Simulation summary

According to CHGNet 0.3.0 (machine-learned potential), cobalt monoboride (Pnma, #62) (-1.5% biaxial strain in the (001) plane) has an E_strained − E_unstrained of 3.212 meV atom⁻¹ and a mean in-plane normal stress in the tension-positive convention of -4.231 GPa.
At the PET-OMat-S (machine-learned potential) level, Bi1 O3 Ru1 (R3c, #161) shows a minimum optical phonon frequency ω_min at the Γ point (imaginary modes negative) of 80.70 cm-1.
According to PBE, zinc-blende ZnS (+1.5% shear strain between [001] and [110]) has a computed smallest direct gap of 1.978 eV. Measurements on unstrained ZnS (zincblende, F-43m) find a band gap of 3.7 eV (300 K).
According to WC, Al1 In1 O3 (C2/m, #12) (+3% uniaxial strain along [001]) has an average electron effective mass of 0.28 m₀.
According to r2SCAN, Mg1 O6 Sc2 Sn1 (Imm2, #44) has a D_calc of 4.550 g cm⁻³, an average nearest-neighbor distance ⟨dNN⟩ of 2.018 angstrom, an a-axis lattice constant of 5.640 angstrom, a b of 8.260 angstrom, a lattice constant c of 5.153 angstrom and a mean first-shell distance at the Sn site of 1.949 angstrom.
According to PBE+D2, CdCl2-type magnesium chloride has a volume per atom of 23 Å³/atom. As measured, it has a volume of 21.88 Å³/atom (diffraction).
At the PBE+D3(BJ) level, Sb1 Sc1 Se2 Te1 (R3m, #160) (+0.75% uniaxial strain along [1-100]) shows an average lateral strain of -0.206 %.
At the PBEsol level, Sc1 Y1 (P6̄m2, #187) shows an a-axis lattice constant of 3.445 angstrom, a lattice constant c of 5.326 angstrom, a D_calc of 4.060 g cm⁻³, an average nearest-neighbor distance ⟨dNN⟩ of 3.324 angstrom, a min. Y–1NN distance of 3.324 angstrom and a longest Y bond length in the first coordination shell of 3.445 angstrom.